Computed values

| Formula | Space group | System | Functional | Remark | Result | experiment |
|---|---|---|---|---|---|---|
| rhombohedral Ga4Cl7 | R-3m | under 2 GPa pressure | r²SCAN | - | lattice constant a 6.717 Å; c lattice constant 41.19 Å; density 3.263 g/cm3; average nearest-neighbor distance 2.393 Å; smallest first-neighbour distance of chlorine 2.164 Å; longest Cl bond length in the first coordination shell 2.351 Å | - |
| TiTaNbN3 | Pmm2 | +2% uniaxial strain along [001] | GGA-PBEsol | - | lattice constant a 2.892 Å; lattice parameter b 8.392 Å; c lattice constant 5.145 Å; density 9.675 g/cm3; average nearest-neighbor distance 2.186 Å; smallest first-neighbour distance of tantalum 2.186 Å | - |
| cubic cesium silicofluoride | Fm-3m | under 10 GPa pressure | GGA-PBEsol | - | lattice constant a 8.123 Å; density 5.056 g/cm3; average nearest-neighbor distance 1.970 Å; smallest first-neighbour distance of cesium 2.890 Å; longest Cs bond length in the first coordination shell 2.890 Å; volumetric change -22.28 % | Cs2SiF6 (Fm-3m) at ambient pressure: a = 8.895 Å (powder, Debye-Scherrer X-ray diffraction) |
| trigonal PdNi6Cu2Sn3 | P-3m1 | under 6 GPa pressure | GGA-PBEsol | - | lattice constant a 4.149 Å; c lattice constant 10.21 Å; density 10.28 g/cm3; average nearest-neighbor distance 2.498 Å; smallest first-neighbour distance of nickel 2.475 Å; longest Ni bond length in the first coordination shell 3.093 Å | - |
| orthorhombic LaYAl2O6 | Imm2 | under biaxial strain of +1.5% in the (001) plane | GGA-PBE | - | lattice constant a 5.421 Å; lattice parameter b 7.665 Å; c lattice constant 5.315 Å; density 5.681 g/cm3; average nearest-neighbor distance 2.009 Å; smallest first-neighbour distance of oxygen 1.922 Å | - |
| orthorhombic ZrVSiGe | Pmm2 | under biaxial strain of +1.2% in the (001) plane | GGA-PBEsol | - | lattice constant a 3.538 Å; lattice parameter b 3.974 Å; c lattice constant 4.567 Å; density 6.280 g/cm3; average nearest-neighbor distance 2.669 Å; longest Ge bond length in the first coordination shell 2.863 Å | - |
| coesite (silicon(IV) oxide) | - | - | GGA-PBEsol | - | lattice constant a 7.182 Å; lattice parameter b 12.45 Å; c lattice constant 7.166 Å; density 2.864 g/cm3; average nearest-neighbor distance 1.619 Å; lattice angle β of the conventional cell 119.6 degrees | a = 7.143, c = 12.36 Å (coesite, 296 K, monoclinic setting with gamma = 120 deg, X-ray diffraction, on the paper's own axes), density 2270 kg/m³, or 2.27 g/cm³ (α tridymite) |
| monoclinic PtPdNi2 | C2/m | uniaxial strain ∥ [100]: -2% | GGA-PBEsol | - | lattice constant a 8.319 Å; lattice parameter b 2.675 Å; c lattice constant 4.651 Å; density 13.65 g/cm3; average nearest-neighbor distance 2.552 Å; smallest first-neighbour distance of palladium 2.556 Å | - |
| Sc3CoBC3 | Cm | - | GGA-PBE | - | lattice constant a 13.00 Å; lattice parameter b 3.403 Å; c lattice constant 4.435 Å; density 4.320 g/cm3; average nearest-neighbor distance 1.882 Å; lattice angle β of the conventional cell 109.4 degrees | - |
| Co5Ni3Ge4 | Pmm2 | - | GGA-PBEsol | - | lattice constant a 3.955 Å; lattice parameter b 4.960 Å; c lattice constant 6.861 Å; density 9.392 g/cm3; average nearest-neighbor distance 2.341 Å | - |
| LiHTa2O6 | R3 | at 1.5 GPa | GGA-PBEsol | - | lattice constant a 4.839 Å; c lattice constant 14.05 Å; density 8.142 g/cm3; average nearest-neighbor distance 1.749 Å; mean distance between the Ta site and its first-shell neighbors 1.958 Å | - |
| hexagonal LaZn2 | P6/mmm | under 3 GPa pressure | GGA-PBEsol | - | lattice constant a 4.568 Å; c lattice constant 3.397 Å; density 7.296 g/cm3; average nearest-neighbor distance 2.804 Å; smallest first-neighbour distance of zinc 2.637 Å; longest Zn bond length in the first coordination shell 2.637 Å | - |
| tetragonal NdAu2Si2 | I4/mmm | - | GGA-PBEsol | not the ground state | lattice constant a 4.266 Å; c lattice constant 10.19 Å; density 10.64 g/cm3; average nearest-neighbor distance 2.593 Å | a = 4.28, c = 10.17 Å (diffraction) |
| orthorhombic CoAgCu3 | Imm2 | uniaxial strain ∥ [010]: -0.5% | GGA-PBE | - | lattice constant a 2.648 Å; lattice parameter b 3.644 Å; c lattice constant 13.48 Å; density 9.126 g/cm3; average nearest-neighbor distance 2.543 Å; smallest first-neighbour distance of silver 2.648 Å | - |
| selenospinel CuRh2Se4 | - | - | r²SCAN | - | lattice constant a 10.31 Å; density 7.099 g/cm3; average nearest-neighbor distance 2.420 Å; smallest first-neighbour distance of rhodium 2.487 Å; longest Rh bond length in the first coordination shell 2.487 Å | a = 10.264 Å (cubic spinel, 300 K, powder XRD) |
| tetragonal CuZnO2 | P-4m2 | under biaxial strain of +2% in the (001) plane | DFT-LDA | - | lattice constant a 3.236 Å; c lattice constant 8.465 Å; density 6.030 g/cm3; average nearest-neighbor distance 1.927 Å; smallest first-neighbour distance of oxygen 1.902 Å; longest O bond length in the first coordination shell 1.956 Å | - |